First-principles data

| compound | space group | measured | theory | theoretical band-gap energy [eV] |
|---|---|---|---|---|
| rhombohedral Lu3SeSF5 | R3m, No. 160 | - | hybrid DFT (HSE06) | 3.5 |
| orthorhombic silver(I) sulfide (Ag2S) | Cmcm, No. 63 | Ag2S (P21/c): band gap = 1.03 eV | r2SCANh | 2.2 |
| hexagonal TlScS2 | P63/mmc, No. 194 | band gap = 1.51 eV (optical) | hybrid DFT (HSE06) | 1.1 |
| orthorhombic Ba4In2Ti2O11 | Amm2, No. 38 | - | hybrid DFT (HSE06) | 3.4 |
| AgBiSeBr2 | Cmcm | - | HSE06+D3 | 1.4 |
| orthorhombic RbCo2TeO6 | Ama2, No. 40 | - | hybrid DFT (HSE06) | 3.7 |
| tetragonal RbKLaNbO5 | P4/nmm, No. 129 | - | hybrid DFT (HSE06) | 5.1 |
| hexagonal LaRh2Pt3 | P6/mmm, No. 191 | - | DFT (r2SCAN) | 0.0 |
| orthorhombic K2CrO3 | Cmcm, No. 63 | - | r2SCAN+U | 1.6 |
| cubic U4BN3 | Pm-3m, No. 221 | - | DFT (r2SCAN) | 0.0 |
| orthorhombic Rb2Te3 | Cmc21, No. 36 | - | hybrid DFT (HSE06) | 1.1 |
| monoclinic Y2MnFeO6 | P21/c, No. 14 | - | DFT (r2SCAN) | 0.5 |
| trigonal BiAs2Te3I3 | P31m, No. 157 | - | DFT (r2SCAN) | 1.4 |
| cubic BaZrO3 | Pm-3m | band gap = 5.3 eV (cubic perovskite) | hybrid DFT (HSE06) | 4.7 |
| hexagonal Sc6RuPd2 | P-62m, No. 189 | - | DFT (PBE) | 0.0 |
| orthorhombic CuMnTe2 | Pna21, No. 33 | - | DFT (r2SCAN) | 0.0 |
| RbAlC4 | P6222 | - | DD-r2SCANH with spin-orbit coupling | 7.3 |
| monoclinic NaY(PO4)F | C2/m, No. 12 | - | hybrid DFT (HSE06) | 7.5 |
| orthorhombic BaAg2PbSe4 | I222, No. 23 | - | hybrid DFT (HSE06) | 0.2 |
| monoclinic Ca2MgMoO6 | P21/c, No. 14 | - | DD-r2SCANH with spin-orbit coupling | 4.8 |
| hexagonal trisodium arsenide (Na3As) | P63cm, No. 185 | - | HSEsol | 0.7 |
| tetragonal SrHf4O9 | I-4, No. 82 | - | hybrid DFT (HSE06) | 5.7 |
| orthorhombic RhAsSe | Pca21, No. 29 | - | hybrid DFT (HSE06) | 1.5 |
| trigonal lithium silicofluoride (Li2SiF6) | P312, No. 149 | - | r2SCAN0 | 12.5 |